Within HSE12, AgCuIn2 in P-6m2 is found to have a calculated band gap of 0.00 eV. Within DFT-PBEsol, M-fergusonite lutetium orthoniobate (remark: doubtful) is found to have a conduction-band effective mass of 1.54 m0. tetragonal SrCu₃Si (strontium copper silicide) in P4/nmm, no. 129 was studied in hybrid DFT (HSE06), where its calculated band gap equals 0.00 eV. Within DFT (r2SCAN), orthorhombic intermetallic Ti₄MnCr in Cmmm, no. 65 (1:1 superlattice) is found to have an average volume per atom of 14.8 Å^3/atom. Within PET-OMat-S (machine-learned potential), tetragonal intermetallic RhNi₃ in I4/mmm, no. 139 is found to have an enthalpy of formation of 0.02 eV atom⁻¹. monoclinic MgPb₂SnSe₂S₂ in P2₁/m, no. 11 (2:2 superlattice) was studied in DFT (r2SCAN), where its average volume per atom equals 25.4 Å^3/atom. Within PBEsol+DMFT, monoclinic Sc₄Mn₄Si₃Ge in Pm, no. 6 is found to have a long-time d-shell moment in the paramagnet (maximum over sites) of 3.016 μB and a largest instantaneous d-shell moment m_inst of 3.307 μB. trigonal Zn₂CrWN₄ (zinc chromium tungsten nitride) in P3m1, no. 156 (1:1 superlattice) was studied in PBEsol+DMFT, where its long-time d-shell moment in the paramagnet (maximum over sites) equals 0.201 μB, its largest instantaneous d-shell moment m_inst equals 1.888 μB and its quasiparticle mass enhancement 1/Z equals 1.365. cubic monocalcium silicate perovskite in Pm-3m, no. 221 was studied in AFQMC, where its bulk modulus B equals 244 GPa. Measurements on it find a bulk modulus of 236 GPa (perovskite, X-ray diffraction compression). Within r2SCAN+D3(BJ), 1T-titanium disulphide in P-3m1, no. 164 is found to have an average volume per atom of 19.0 Å^3/atom. Experiment gives it a volume of 19.14 Å³/atom (diffraction). Within DFT (LDA), orthorhombic intermetallic Zr₂CuRh in Cmmm, no. 65 (1:1 superlattice) is found to have a DOS within ~0.4 eV of E_F of 0.940 states/eV per atom. monoclinic Zr₂Cu₂SiGeP₂ in P2₁/m, no. 11 (2:2 superlattice) was studied in DFT (r2SCAN), where its average distance from Si to its 8 nearest neighbors equals 2.676 angstrom and its average distance from Ge to its 8 nearest neighbors equals 2.714 angstrom. monoclinic Hg₂ZnCdS₄ (mercury zinc cadmium sulfide) in Cm, no. 8 (1:1 superlattice) was studied in DFT-PBEsol, where its conduction-band effective mass equals 0.05 m0. Within DFT (r2SCAN), orthorhombic MoRuSi (molybdenum ruthenium silicide) in Pnma, no. 62 is found to have an enthalpy of formation of -0.40 eV atom⁻¹. Within PET-MAD-S 1.6 (machine-learned potential), CsKAgF5 in Pmm2 (2 + 2 superlattice) is found to have an enthalpy of formation of -2.15 eV atom⁻¹. monoclinic Sr₂Ni₄GaGe (strontium nickel gallium germanide) in P2₁/m, no. 11 (2:2 superlattice) was studied in PET-OMat-S (machine-learned potential), where its bulk modulus B equals 57 GPa.